Simulation summary

When Ti4SnC2Se (space group P-6m2) is calculated with TPSS, the average volume per atom is 14.2 Å3/atom. We ran WC on TaRu3Si2 (space group P4/mmm) and found that its near-Fermi-level density of states (DOS, window half-width ≈ 0.2 eV) is 0.557 states/eV per atom. We ran PBEsol on Au2SnSb (space group R-3m) (remark: without LO-TO splitting) and found that its highest phonon wavenumber at q = 0 (without LO–TO splitting) is 121 cm⁻¹. When Th2NAsO (space group P3m1) is calculated with r²SCAN, the computed direct gap E_g,dir is 1.363 eV. When BaSi6N8O (space group Imm2) (-2.4% biaxial strain in the (001) plane) is calculated with HSE06, the computed energy gap is 5.63 eV. When MoAu5 (space group Cmmm) is calculated with PBEsol (remark: not the ground state; without LO-TO splitting), the highest phonon wavenumber at q = 0 (without LO–TO splitting) is 169 cm⁻¹. When MnCu4In (space group F-43m) is calculated with LDA, the near-Fermi-level density of states (DOS, window half-width ≈ 0.2 eV) is 0.316 states/eV per atom, the spin polarization near the Fermi level is 40.04 % and the largest on-site spin moment is 3.537 μ_B. Experimentally, MnCu4In (P63mc) has an ordered moment of 4.5 μB (for Mn, at 22 K, by neutron diffraction). When AuRhO2 (space group P6_3/mmc) is calculated with LDA (remark: without LO-TO splitting), the highest phonon wavenumber at q = 0 (without LO–TO splitting) is 663 cm⁻¹. We ran r²SCAN on Sc3GaAl2N6 (space group P-3m1) and found that its formation energy per atom is -1.54 eV per atom. When Sc2S3 (space group R-3) (pressurized to 1.5 GPa) is calculated with PBEsol, the computed direct gap E_g,dir is 1.571 eV. Experimentally, Sc2S3 (Fddd) at ambient pressure has a band gap of 2.8 eV. When cubic BAs (space group F-43m) is calculated with LDA, the computed direct gap E_g,dir is 3.304 eV. In the lab, BAs (F-43m) shows a smallest direct gap of 4.12 eV (zinc blende, 300 K, spectroscopic ellipsometry). When CuMg3Zn2 (space group Amm2) (on the lattice of AgMg3Zn2) is calculated with r²SCAN, the near-Fermi-level density of states (DOS, window half-width ≈ 0.2 eV) is 0.247 states/eV per atom. We ran r²SCAN on Ti5Ru3 (space group P4/mmm) and found that its intrinsic resistivity at 300 K is 20.0 micro-ohm cm. We ran PBEsol on TiNi2Al (space group P4/mmm) and found that its intrinsic resistivity at 300 K is 58.5 micro-ohm cm. When Ca2Y2AgAuTe6 (space group Amm2) (+2% equibiaxial strain in (001)) is calculated with HSEsol, the computed direct gap E_g,dir is 1.580 eV. We ran r²SCAN on Ga2AlBSb4 (space group P3m1) and found that its a-axis length is 4.174 Å, its unit-cell parameter c is 13.93 Å, its mass per unit volume is 5.248 g/cm³, its mean NN distance is 2.518 Å, its min. Ga–1NN distance is 2.597 Å and its first-shell Ga bond distance (max.) is 2.655 Å. When scheelite-type BaWO4 (space group I41/a) (+2.4% shear strain between [110] and [001]) is calculated with HSE06 (remark: without LO-TO splitting), the highest phonon wavenumber at q = 0 (without LO–TO splitting) is 959 cm⁻¹. In the lab, unstrained BaWO4 (scheelite, I41/a) shows a highest zone-centre phonon of 926 cm⁻¹ (single crystal, 300 K, Raman scattering). When AlPS4 (space group I-4) is calculated with TASK, the CBM effective mass is 0.88 m_0. We ran r2SCAN-L on RbK2Ag3Sb2 (space group R-3m) and found that its formation energy per atom is -0.42 eV per atom. When Se5S3 (space group P1) is calculated with HSE06+D3, the mass per unit volume is 3.353 g/cm³, the mean NN distance is 2.164 Å, the a-axis length is 5.557 Å, the lattice parameter b is 7.178 Å, the unit-cell parameter c is 7.162 Å and the mean nearest-neighbour (NN) separation for sulfur is 2.141 Å. When Mg3BeN2O (space group P4/mmm) is calculated with AFQMC, the crystal binding energy relative to isolated atoms is 4.438 eV per atom. We ran r2SCAN+rVV10 on Sn2PtS3Se3 (space group Cm) (-1% equibiaxial strain in (001)) and found that its strain energy E_s is 2.374 meV per atom and its mean in-plane normal stress in the tension-positive convention is -1.657 GPa. We ran rVV10 on Rb2HfI6 (space group R-3) and found that its average volume per atom is 41.9 Å3/atom. When PS2 (space group C2/m) is calculated with rVV10, the average volume per atom is 21.0 Å3/atom.